Simulation summary

γ-MoC (space group P-6m2) (at 3 GPa) was studied in PET-OMat-S (machine-learned potential), where its volume equals 10 Å³ per atom.
Within DFT-LDA, SnPb2SiGe4 (space group Amm2) (-0.75% biaxial strain in the (010) plane) is found to have a volume of 26 Å³ per atom.
Within rev-vdW-DF2, W2SeTe3 (space group P3m1, no. 156) (at 2 GPa) is found to have a volume of 24 Å³ per atom.
Ca2In2O5 (space group I4/mmm, no. 139) was studied in DFT-LDA, where its volume equals 14 Å³ per atom.
ZrP2S6 (space group Fdd2) (+1.2% biaxial strain in the (100) plane) was studied in DFT (PBEsol), where its volume equals 28 Å³ per atom.
Within GFN1-xTB (tight binding), Sn5Ge6Si3 (space group R3m) (-1.5% biaxial strain in the (0001) plane) is found to have a volume of 26 Å³ per atom.
MgY2Se4 spinel was studied in DFT (PBE), where its volume equals 28 Å³ per atom.
MnNiP (space group P-62m, no. 189) (-1.6% biaxial strain in the (0001) plane) was studied in DFT (PBE), where its volume equals 11 Å³ per atom.
Within r2SCAN meta-GGA, wurtzite boron phosphide is found to have a volume of 12 Å³ per atom. Experimentally, BP (F-43m) has a volume of 11.77 Å³/atom (diffraction).
In3NPAs (space group Cm) was studied in PET-OMAD-S (machine-learned potential), where its volume equals 22 Å³ per atom.
WMo2 (space group Fmmm, no. 69) (-0.75% biaxial strain in the (001) plane) was studied in SevenNet-l3i5 (machine-learned potential), where its volume equals 16 Å³ per atom.
Within DFT (PBE), TiNbO4 (space group I-4m2, no. 119) (+0.8% biaxial strain in the (001) plane) is found to have a volume of 13 Å³ per atom.
Within GFN1-xTB (tight binding), Si5C3 (space group R3m) (at 2 GPa) (remark: doubtful: it relaxed to a cell whose proportions differ from the given one's by over 8%) is found to have a volume of 13 Å³ per atom.
Within DFT (PBE), AgCrTe2 (space group R3m, no. 160) (+2% biaxial strain in the (0001) plane) is found to have a volume of 27 Å³ per atom.
HgTe (mercuric telluride) (space group P3_221, no. 154) was studied in rev-vdW-DF2, where its volume equals 32 Å³ per atom. In the lab, HgTe (F-43m) shows a volume of 33.85 Å³/atom (diffraction).
PbZnTe2 (space group P-6m2, no. 187) was studied in PET-MAD-S 1.6+D3(BJ) (machine-learned potential), where its volume equals 38 Å³ per atom.